First-principles data

| compound | symmetry | theory | V/N [Å3/atom] | experiment |
|---|---|---|---|---|
| Pd3Tl | Pm-3m | r2SCAN meta-GGA | 17 | Pd3Tl (I4/mmm): volume 16.11 Å³/atom (diffraction) |
| CoTi3V4S14 (cobalt titanium vanadium sulfide) | P3 | r2SCAN meta-GGA | 18 | - |
| Al2TaVN4 (aluminum tantalum vanadium nitride) | Pmmn | r2SCAN meta-GGA | 9 | - |
| SrCN2 | Pnnm | r2SCAN meta-GGA | 16 | SrCN2 (R-3m): volume 17.12 Å³/atom (293 K, diffraction) |
| Mn2ScSbO6 | P1 | r2SCAN+U | 12 | - |
| GdCuGe24Si32P5H | P1 | r2SCAN meta-GGA | 21 | - |
| HfTa2MoRe4 intermetallic | I4/mmm | r2SCAN meta-GGA | 16 | - |
| In2Zr8N9 (indium zirconium nitride) | R-3m | DFT (PBEsol) | 13 | - |
| CaMg3O4 | R-3m | r2SCAN meta-GGA | 10 | - |
| MgPH | P2_1/m | HSE06 hybrid DFT | 17 | - |
| Bi2CdGeO6 | Pc | r2SCANh | 15 | - |
| KMnTe2 (potassium manganese telluride) | I-4m2 | r2SCAN meta-GGA | 34 | - |